Computed values

PBEsol run on Nb1 O6 Sr2 Zr1 [P4/mmm] finished: volume per atom = 13.5 Å^3/atom
PBEsol run on Sn4ZnSe5 [I4/mmm], at 1 GPa finished: volume per atom = 24.7 Å^3/atom
PET-MAD-S 1.6 (machine-learned potential) run on ordered Sn0.4Si0.6 [Cm] finished: volume per atom = 25.6 Å^3/atom
PET-MAD-S 1.6 (machine-learned potential) run on Hf3 Si5 W4 [Cm] finished: volume per atom = 16.5 Å^3/atom
PET-OMat-S (machine-learned potential) run on Li2FeNi3O8 [R-3m] finished: volume per atom = 9.8 Å^3/atom
MACE-MPA-0 (machine-learned potential) run on Nb1 O4 Ti1 [I-4m2] finished: volume per atom = 12.5 Å^3/atom
r2SCAN run on lonsdaleite (C) [P63/mmc] finished: volume per atom = 5.7 Å^3/atom; vs measured: volume 5.56 Å³/atom (diffraction)
r2SCAN run on ordered Mg0.5Zn0.5Te [P4/mmm] finished: volume per atom = 25.0 Å^3/atom
PET-OMAD-S (machine-learned potential) run on Ge1 Pb1 V6 [P-6m2] finished: volume per atom = 14.3 Å^3/atom
r2SCAN run on LaGa2 [Imma] finished: volume per atom = 22.9 Å^3/atom; vs measured: LaGa2 (P6/mmm): volume 23.72 Å³/atom (293 K, diffraction)
r2SCAN run on ordered Cs0.5Li1.5S [P-3m1], -2% biaxial strain in the (0001) plane (remark: doubtful) finished: volume per atom = 32.3 Å^3/atom
PBEsol run on ordered Zr0.5Ti0.5N [P-3m1] finished: volume per atom = 10.9 Å^3/atom
optB88-vdW run on Mo1 Nb1 Se2 Te2 [P-6m2], -2% biaxial strain in the (0001) plane finished: volume per atom = 24.4 Å^3/atom
MACE-MPA-0 (machine-learned potential) run on Mo1 N2 O2 Sc2 [P-6m2] finished: volume per atom = 12.6 Å^3/atom
PBE run on N1 P1 Ti2 [P4/mmm], at 3 GPa finished: volume per atom = 12.5 Å^3/atom
PBEsol run on In2GaP2Sb [P3m1] finished: volume per atom = 26.5 Å^3/atom